Formula & Symmetry & System & Functional & Remark & V/N [Å³/atom] & experiment \\
\hline
Cs1 F6 In2 K1 & R3, rhombohedral & +2.4% equibiaxial strain in (10$\bar{1}$0) & PBEsol & - & 20 & - \\
Au2 Fe1 Ga1 & Fm$\bar{3}$m, cubic & - & r2SCAN & not the ground state & 16 & - \\
Rb3ReH6 & Fm-3m & - & PBEsol & - & 17 & - \\
C10H5F5Fe & P21/m & at 2 GPa & HSE06+D3 & - & 10 & C10H5F5Fe (P21/m) at ambient pressure: volume 10.81 Å³/atom (100 K, diffraction) \\
Al7 Ir4 Ni1 Rh2 & C2/m, monoclinic & - & HSE06 & - & 13 & - \\
C4 Cl4 S3 & P$\bar{1}$, triclinic & - & r2SCAN+D3(BJ) & - & 21 & volume 21.18 Å³/atom (180 K, diffraction) \\
C1 La2 N1 Ni4 Sb2 & C2/m, monoclinic & - & PET-OMAD-S (machine-learned potential) & - & 16 & - \\
Au5Ni4 & C2/m & - & EAM (force field) & - & 14 & - \\
Ni2AgCuIn8 & P422 & - & r2SCAN+rVV10 & - & 19 & - \\
Hf1 Mn2 S8 Zr2 & C2/m, monoclinic & - & PET-OMat-S (machine-learned potential) & - & 22 & - \\
Cd1 Hg1 S4 Zn2 & Fmm2, orthorhombic & - & HSE06 & - & 23 & - \\
Al3 B5 N5 P3 & P3m1, trigonal & - & rev-vdW-DF2 & - & 11 & - \\